Calculated properties

Sr2Pt4Zn3Al [P-4m2] / r2SCAN (remark: metallic, and in good metals electrons carry most of the heat) / B/G 3.44 / longitudinal sound velocity 3.74 km s⁻¹ / transverse speed of sound 1.71 km s⁻¹ / average speed of sound 1.93 km s⁻¹ / T_D 213 K / amorphous limit of the lattice thermal conductivity 0.55 W/(m·K)
BaLaBi [I4/mmm] / r2SCAN+rVV10 (remark: metallic, and in good metals electrons carry most of the heat) / B/G 1.95 / longitudinal sound velocity 2.85 km s⁻¹ / transverse speed of sound 1.57 km s⁻¹ / average speed of sound 1.75 km s⁻¹ / T_D 153 K / amorphous limit of the lattice thermal conductivity 0.29 W/(m·K)
La4Ge2SeS [P2/m] / r2SCAN+rVV10 (remark: metallic, and in good metals electrons carry most of the heat) / B/G 1.74 / longitudinal sound velocity 4.43 km s⁻¹ / transverse speed of sound 2.52 km s⁻¹ / average speed of sound 2.81 km s⁻¹ / T_D 272 K / amorphous limit of the lattice thermal conductivity 0.56 W/(m·K)
trigonal Sc₂Ir₃In [P3̄m1, trigonal] / r2SCAN (remark: metallic, and in good metals electrons carry most of the heat) / B/G 2.03 / longitudinal sound velocity 4.89 km s⁻¹ / transverse speed of sound 2.67 km s⁻¹ / average speed of sound 2.97 km s⁻¹ / T_D 347 K / amorphous limit of the lattice thermal conductivity 0.88 W/(m·K)
orthorhombic PrPd₂Ge [Pnma, orthorhombic] / r2SCAN (remark: metallic, and in good metals electrons carry most of the heat) / B/G 3.21 / longitudinal sound velocity 4.23 km s⁻¹ / transverse speed of sound 1.98 km s⁻¹ / average speed of sound 2.23 km s⁻¹ / T_D 247 K / amorphous limit of the lattice thermal conductivity 0.63 W/(m·K)
V2Pd3 [I4/mmm] / r2SCAN (remark: metallic, and in good metals electrons carry most of the heat) / B/G 2.27 / longitudinal sound velocity 5.09 km s⁻¹ / transverse speed of sound 2.68 km s⁻¹ / average speed of sound 3.00 km s⁻¹ / T_D 366 K / amorphous limit of the lattice thermal conductivity 0.98 W/(m·K)
Ba5In4Bi5 [P4nc] / r2SCAN+rVV10 (remark: metallic, and in good metals electrons carry most of the heat) / B/G 2.51 / longitudinal sound velocity 2.71 km s⁻¹ / transverse speed of sound 1.38 km s⁻¹ / average speed of sound 1.55 km s⁻¹ / T_D 139 K / amorphous limit of the lattice thermal conductivity 0.28 W/(m·K) [measured: Debye temperature 134 K (tetragonal, noncentrosymmetric, single crystal, calorimetric, specific heat)]
monoclinic RbNdW₂O₈ [C2/c, monoclinic] / r2SCAN / B/G 2.10 / longitudinal sound velocity 4.68 km s⁻¹ / transverse speed of sound 2.53 km s⁻¹ / average speed of sound 2.82 km s⁻¹ / T_D 348 K / amorphous limit of the lattice thermal conductivity 0.93 W/(m·K)
monoclinic CuMn₅(PO₄)₄ [P2₁, monoclinic] / r2SCAN+U / B/G 1.89 / longitudinal sound velocity 5.70 km s⁻¹ / transverse speed of sound 3.17 km s⁻¹ / average speed of sound 3.53 km s⁻¹ / T_D 459 K / amorphous limit of the lattice thermal conductivity 1.3 W/(m·K)
Gd2Ge2O7 [P1] / r2SCAN / B/G 2.91 / longitudinal sound velocity 5.26 km s⁻¹ / transverse speed of sound 2.55 km s⁻¹ / average speed of sound 2.87 km s⁻¹ / T_D 363 K / amorphous limit of the lattice thermal conductivity 1.0 W/(m·K)
monoclinic KC₆OF₅·2H₂O [C2/c, monoclinic] / r2SCAN+rVV10 / B/G 3.56 / longitudinal sound velocity 3.91 km s⁻¹ / transverse speed of sound 1.77 km s⁻¹ / average speed of sound 1.99 km s⁻¹ / T_D 267 K / amorphous limit of the lattice thermal conductivity 0.84 W/(m·K)
trigonal BaSrCu₂Sb₂ [P3̄m1, trigonal] / r2SCAN+rVV10 / B/G 1.46 / longitudinal sound velocity 4.11 km s⁻¹ / transverse speed of sound 2.46 km s⁻¹ / average speed of sound 2.72 km s⁻¹ / T_D 269 K / amorphous limit of the lattice thermal conductivity 0.56 W/(m·K)